Calculated properties

In6WO12 (space group R-3, rhombohedral), +1% strain along [1-100], no Poisson relaxation; HSE06@PBE; calculated energy gap 3.49 eV
MgZnO2 (space group Pmc21, orthorhombic), +1% axial strain in the [100] direction; PET-MAD-S 1.6 (machine-learned potential); total energy per atom referenced to zero strain 0.453 meV/atom; uniaxial stress (tension positive) 1.228 GPa
TaTiGeSi3 (space group C2, monoclinic); revPBE (remark: doubtful: it includes the strain energy of another functional's geometry); enthalpy of formation -0.42 eV atom⁻¹
Ti3AlN (space group Pm-3m, cubic), at a pressure of 6 GPa; DFT-PBEsol (remark: without LO-TO splitting); highest optical phonon frequency at Γ 688 cm-1
rock-salt RbBr (space group Fm-3m), +1.5% biaxial strain in the (110) plane; MACE-MPA-0+D3(BJ) (machine-learned potential); volume 41.1 Å³/atom [experiment: unstrained RbBr (Fm-3m): volume 40.65 Å³/atom (diffraction)]
Sr2SbVO6 (space group P4/mmm, tetragonal); DFT-PBEsol; volume 12.6 Å³/atom
Ti2CrPt (space group Fm-3m, cubic), same cell size and shape as Ti2MoPt; DFT-PBEsol (remark: doubtful); DOS near EF (about ±0.2 eV) 0.356 states/eV per atom
B1 PbSe, -2% axial strain in the [111] direction; LDA+SOC; calculated energy gap 0.00 eV [experiment: unstrained PbSe (Fm-3m): band gap 0.26 eV (295 K, optical absorption edge)]
K4NCl (space group P-6m2, hexagonal); MACE-MPA-0 (machine-learned potential) (remark: doubtful: it includes the strain energy of another functional's geometry); enthalpy of formation -0.25 eV atom⁻¹
CdZnO2 (space group Pmc21); hybrid DFT (HSE06); calculated minimum direct energy gap 1.526 eV
Ru2GeSi (space group P4/mmm); PET-OMat-S (machine-learned potential); enthalpy of formation -0.39 eV atom⁻¹
VSiC2 (space group P3m1, trigonal); MACE-MPA-0 (machine-learned potential); arithmetic mean of the Voigt and Reuss shear moduli 72.14 GPa; Hill Young's modulus EH 188.1 GPa; C11 323.7 GPa; C12 136.9 GPa; C13 108.2 GPa; C33 170.8 GPa
IrAgCuAl9 (space group P4mm, tetragonal), (001) plane strained biaxially by +2.25%, remaining dimensions unchanged; DFT-PBEsol (remark: doubtful); total energy per atom referenced to zero strain 11.27 meV/atom
Cs2Ag2TiSe4 (space group P42/mcm, tetragonal), same cell size and shape as Cs2Ag2TiS4; DFT (LDA); harmonic mean of the directional hole effective masses 0.424 mₑ
rock-salt BaO (space group Fm-3m); DFT-PBEsol (remark: doubtful); static dielectric constant 66.7 [experiment: static permittivity 34 (at 248 and 333 K, 600 MHz)]
PdNi6In5 (space group Imm2, orthorhombic); SevenNet-l3i5 (machine-learned potential); enthalpy of formation -0.16 eV atom⁻¹